DFT results

formula; space group; system; theory; remark; valence band maximum below the vacuum level [eV]; measured
(11-20)-oriented InAl2P2As surface; P3m1, No. 156; slab thickness = 8.0 Å; PBEsol; -; 5.5; -
(11-20)-oriented In2GaSbAs2 surface; P3m1, No. 156; slab thickness = 4.4 Å; PBE; -; 5.0; -
(11-20)-oriented ordered In0.5Al0.5Sb surface; R3m, No. 160; slab thickness = 9.0 Å; r2SCAN; -; 5.0; -
(11-20)-oriented HfSiC2 surface; R3m, No. 160; slab thickness = 9.8 Å; HSE06@PBE; -; 4.1; -
(100)-oriented GaAl2P3 surface; Imm2, No. 44; slab thickness = 5.8 Å; HSE06@PBE; -; 6.0; -
(110)-oriented chalcopyrite copper gallium diselenide surface; -; slab thickness = 8.0 Å; PBE+U; -; 5.7; -
(010)-oriented Cd2HgS2Se surface; Cm, No. 8; slab thickness = 6.2 Å; LDA; -; 5.8; -
(010)-oriented Cd2ZnSeTe2 surface; Imm2, No. 44; slab thickness = 6.5 Å; PBEsol; -; 5.1; -
InSb (indium antimonide); -; (110) surface plane, slab thickness = 7.0 Å; HSE06; -; 5.0; ionisation energy 4.77 eV (single crystal, (110) face, photoelectric threshold)
(100)-oriented tetragonal STO surface; -; slab thickness = 8.2 Å; rev-vdW-DF2; -; 6.4; SrTiO3 (cubic perovskite, Pm-3m): ionisation energy 7.5 eV ((001) face, photoelectron spectroscopy)
In3Sb3SeS2Te6; -; isolated sheet; HSE06; doubtful; 6.0; -
CdTe (cadmium telluride); -; (110) surface plane, slab thickness = 11.7 Å; PBE; -; 5.3; ionisation energy 5.78 eV ((110) face)
(0001)-oriented hexagonal lanthanum chloride surface; -; slab thickness = 4.4 Å; PBE; -; 8.2; -
InGa5Se4S2; Cm, No. 8; isolated sheet, 2-layer-thick film; HSE06@PBE; doubtful; 6.0; -
(11-20)-oriented Al4P2AsSb surface; R3m, No. 160; slab thickness = 6.1 Å; PBEsol+D3(BJ); -; 5.1; -
monoclinic gallium telluride; -; isolated sheet, 1 monolayer; HSE06@PBE; -; 5.3; GaTe (C2/m): ionisation energy 4.95 eV